Task: estimate the rev-vdW-DF2 result for ZnGeO2 in P4mm.
Answer: effective mass of electrons 0.88 m0

Q: What does r²SCAN give for Ba2RuNbO6 in P4/mmm?
A: The electronic density of states near the Fermi level (within about 0.2 eV) is 0.203 states/eV per atom and the largest atomic spin magnetic moment is 0.918 μB.

Q: What does PET-OMat-S (machine-learned potential) give for Bi2FeAlO6 in R3 (+1% biaxial strain in the (0001) plane) (remark: not the ground state)?
A: The E_strained − E_unstrained is 2.516 meV per atom and the mean in-plane normal stress in the tension-positive convention is 3.247 GPa.

Task: estimate the TPSS result for Nb in Fm-3m.
Answer: V/N 18.5 Å3/atom
Experiment gives Nb (Im-3m) a volume of 18.56 Å³/atom (diffraction).